Computed values

GGA-PBEsol run on B20 RuGe, (001) in-plane biaxial strain of +1.5%, no out-of-plane cell relaxation (remark: doubtful: the gap is so narrow that the bands may be crossed or inverted) finished: calculated Eg = 0.08 eV [experimental value: unstrained RuGe (B20 cubic, P213): band gap 0.15 eV (ceramic, electrical resistivity)]